Calculated properties

Formula  Space group  Case  Method  Cell volume per atom [Å³/atom]  experiment
Pb₂HfTiO₆  Imm2, no. 44  -  DFT (PBEsol)  14  -
RePt₃  I4/mmm, no. 139  -  DFT (PBEsol)  15  -
In2Pd3Zn  P4/mmm  -  MS-B86bl  16  -
PdAu₄Sn  C2/m, no. 12  under biaxial strain of +0.75% in the (010) plane  hybrid DFT (HSE06)  18  -
In₃NAs₂  P3m1, no. 156  -  DFT (PBEsol)  24  -
Pb₄CGe₃  P-4m2, no. 115  under biaxial strain of -1.5% in the (001) plane  DFT (r2SCAN)  28  -
Ge₄C  R3m, no. 160  -  DFT (PBEsol)  18  -
Zn₂PbO₄  Fd-3m, no. 227  -  SevenNet-0 (machine-learned potential)  13  -
K2YO6I  Fm-3m  -  r²SCAN+rVV10  14  -
In₂Ga₂PSb₃  P3m1, no. 156  uniaxially strained by +1.6% along [0001]  r²SCAN+rVV10  30  -
Ag₂B₂Te₃Se  C2, no. 5  -  DFT-LDA  22  -
GeSi₆C  R3m, no. 160  uniaxially strained by +1.6% along [1-100]  DFT (r2SCAN)  18  -
barium zincate  Cmcm, no. 63  under biaxial strain of +1% in the (010) plane  PET-OMAD-S+D3(BJ) (machine-learned potential)  15  unstrained BaZnO2 (P3121): volume 16.84 Å³/atom (diffraction)
Nb₃Ge₂Sn  P3m1, no. 156  -  PET-OMat-S (machine-learned potential)  22  -
Zr₂As  I4/mmm, no. 139  -  SevenNet-l3i5 (machine-learned potential)  20  -
zinc-blende BeS  F-43m  +1% uniaxial strain along [110]  r²SCAN+D3(BJ)  14  -